First-principles data

CaScS2 (R-3m), N_i^× defect, 28 atoms/cell
functional: PBEsol
density of states within about 0.4 eV of the Fermi energy: 0.317 states/eV per atom

Ba3CaRu2O9 (P-3m1), Fe substituting for Ru, 25% Fe
functional: r2SCAN
density of states within about 0.4 eV of the Fermi energy: 0.055 states/eV per atom
M_tot per cell: 0.000 Bohr magnetons
maximum local spin moment: 2.373 Bohr magnetons

Heusler LiIrGa2
functional: r2SCAN
lattice parameter a: 6.030 Å
expt.: a = 6.004 Å (diffraction)

FeCo4Ni8(110) surface (C2/m), slab thickness = 9.5 Å
functional: BEEF-vdW
work function φ: 4.70 eV

BeHgZnTe3(010) surface (Imm2), slab thickness = 8.5 Å
functional: sX-LDA
computed bandgap: 1.76 eV

La2AgF8(010) surface (C2/m), slab thickness = 5.6 Å
functional: HISS
computed bandgap: 0.00 eV

In2Ga2N3As (R3m), (11-20) surface, 3.5 Å film
functional: r2SCAN+D3(BJ)-ATM
ionization energy: 5.65 eV

Nb5Si3 (Fmmm)
functional: r2SCAN
density of states within about 0.4 eV of the Fermi energy: 0.378 states/eV per atom

In2Al3GaP4As2 (C2)
functional: HSE06
calculated density: 3.951 g/cm³
average nearest-neighbor distance: 2.426 Å
lattice parameter a: 5.671 Å
b-axis lattice constant: 17.09 Å
lattice parameter c: 5.671 Å
lattice parameter β (conventional cell): 90.28 deg

Sc4GeS3 (I4/mmm)
functional: PBEsol
bulk modulus: 101 GPa

GaPO2S2 (P1), I_S defect (site 1 of 2), sublattice concentration 1/12
functional: r2SCAN0
computed energy separation between the highest filled and lowest empty states: 2.574 eV
M_tot per cell: 1 Bohr magnetons
maximum local spin moment: 0.250 Bohr magnetons

Pd4NiAl5(110) surface (P4/mmm), slab thickness = 8.5 Å
functional: PBEsol
work function φ: 4.84 eV

AlBiS2 (C2/m)
functional: PBEsol
remark: doubtful
density of states within about 0.4 eV of the Fermi energy: 0.131 states/eV per atom

Mo3VS3Te5 (P1), Bi_Mo defect (site 1 of 3), sublattice concentration 1/6
functional: rVV10
remark: doubtful: it relaxed to a cell whose proportions differ from the given one's by over 8%
density of states within about 0.4 eV of the Fermi energy: 0.558 states/eV per atom

Mg3La3Au2In (P-62m), (10-10) surface, 13.1 Å film
functional: r2SCAN+SOC
density of states within about 0.2 eV of the Fermi energy: 0.725 states/eV per atom

Mo9NiSi6 (C2), Ni_Mo^× defect (6-fold site), 32-atom cell, chemical potentials of the pure elements
functional: PBEsol
ΔEf: -0.84 eV